Computed values

We ran r²SCAN on BaTi2SnO6 (space group P4mm) and found that its bulk modulus is 61 GPa.
We ran r²SCAN on NaAu3Ga (space group Pmn21) (no spin) and found that its volume is 21.1 Å³/atom.
When Pb3(PO4)2 (space group C2/m) is calculated with a Pourbaix diagram (r2SCAN+rVV10, with tabulated energies of ions and oxides), the largest share of its atoms other than O and H that dissolve or leave as gas from pH 5 to 9 and from 0.6 to 1 V is 20 %, the volume of the solids with oxygen that it turns into where it is least stable from pH 5 to 9 and from 0.6 to 1 V, over its own is 0.9, the largest driving force to decompose in water from pH 5 to 9 and from 0.6 to 1 V is 0.03 eV per atom and the log10 of its highest solubility in mol/kg from pH 5 to 9 and from 0.6 to 1 V is -3.4.
When cubic perovskite PbGeO3 is calculated with DFT-LDA, the formation energy is -1.65 eV/atom.